Calculated properties

ammonium squarate ((NH4)2C4O4) (space group P2_1/c) by r2SCAN+rVV10 => average QTAIM atomic volume of C 7.5 Å³, average QTAIM atomic volume of H 2.5 Å³, average QTAIM atomic volume of O 17.2 Å³, average QTAIM atomic volume of N 15.3 Å³
AgBiOS (space group Pcca) by r2SCAN => average Ag Bader charge 0.32 e, average Bi Bader charge 1.83 e, average O Bader charge -1.24 e, average S Bader charge -0.91 e
Sr2ZnIn (space group Fm-3m) by r2SCAN (remark: metallic, and in good metals electrons carry most of the heat) => bulk-to-shear modulus ratio 1.65, P-wave velocity VP 3.40 km s⁻¹, transverse acoustic velocity 1.97 km s⁻¹, mean acoustic wave velocity 2.19 km s⁻¹, Debye temperature (ΘD) 206 K, glass limit of κ_lat 0.41 W/m-K
C10H8BrN3O2 (space group P-1) by r2SCAN+rVV10 => electron density-of-states effective mass 11 m0, conduction band effective density of states Nc at room temperature 8.9e+20 cm^-3, energy distance from the lowest conduction band to the next 0.01 eV, effective hole mass 6.0 m0, mdh* 8.9 m0, effective density of states in the valence band at room temperature 6.6e+20 cm^-3
cotunnite-type thorium dioxide by r2SCAN => K0 170 GPa [experiment: ThO2 (fluorite, Fm-3m): bulk modulus 193 GPa (single crystal, from stiffness constants)]
alpha-ZnP2 (space group P43212) by r2SCAN => K0 77 GPa [experiment: bulk modulus 63.6 GPa (single crystal, ultrasonic velocities)]
Mn2CrNpO8 (space group Cmm2) by r2SCAN+U => electron effective mass along [100] 16 m0, conduction-band effective mass along b 22 m0
Sc4Ir2Zn (space group R-3m) by r2SCAN => N_3d(EF) of Sc in states/(eV·Sc atom) 0.73, N_5d(EF) of Ir in states/(eV·Ir atom) 0.15, N_3d(EF) of Zn in states/(eV·Zn atom) 0.019
NaPb2PuO6 (space group R3) by r2SCAN shifted to the HSE06 gap => refractive index for 589 nm light polarised normal to the c axis 2.61, index of refraction along c at a wavelength of 589 nm 2.48
ordered Ba0.2Ca0.8Pd (space group P4/mmm) by r2SCAN => shear modulus μ 21.7 GPa, E-modulus 57.6 GPa, Poisson's ratio (μ) 0.33, mass density 6.04 g cm⁻³, hydrostatic bulk modulus 55.8 GPa, universal elastic anisotropy index 0.04
Sr3OS2 (space group C2/c) by r2SCAN => linear pressure coefficient of Eg -48.8 meV/GPa, calculated volume deformation potential of the band gap aV 2.56 eV, calculated change in the smallest direct energy gap per unit volumetric strain 3.08 eV, hydrostatic bulk modulus 52.4 GPa
Ba2CdS3 (space group Pnma) by r2SCAN+rVV10 => number of 5p electrons per barium atom in filled states 6.0, barycentre of the filled part of the Ba 5p band referenced to the valence band edge Ev -11.86 eV, number of 4d electrons per cadmium atom in filled states 10, barycentre of the filled part of the Cd 4d band referenced to the valence band edge Ev -7.66 eV, number of 3p electrons per sulfur atom in filled states 5.4, barycentre of the filled part of the S 3p band referenced to the valence band edge Ev -1.33 eV
Rb3Mn2Cl2F5 (space group I4/mmm) by r2SCAN+U => antiferromagnetic transition temperature 36 K, TMF 72 K, Curie-Weiss temperature θCW -76 K, magnon bandwidth 7.3 meV, max. magnon speed 3.0 km s⁻¹
YPd7Sn2 (space group I4/mmm) by r2SCAN => ε2 at 3 eV excluding the intraband (Drude) term 13, ε2 at 5 eV excluding the intraband (Drude) term 6.2
Sc5MgRh6 (space group Immm) by r2SCAN => N_3d(EF) of Sc in states/(eV·Sc atom) 0.27, N_4d(EF) of Rh in states/(eV·Rh atom) 0.11
SrCu2GeS4 (space group P3_221) by r2SCAN => number of 3d electrons per copper atom in filled states 9.8, barycentre of the filled part of the Cu 3d band referenced to the valence band edge Ev -1.89 eV, number of 4s electrons per germanium atom in filled states 1.2, barycentre of the filled part of the Ge 4s band referenced to the valence band edge Ev -10.91 eV, number of 4p electrons per germanium atom in filled states 2.2, number of 3p electrons per sulfur atom in filled states 4.9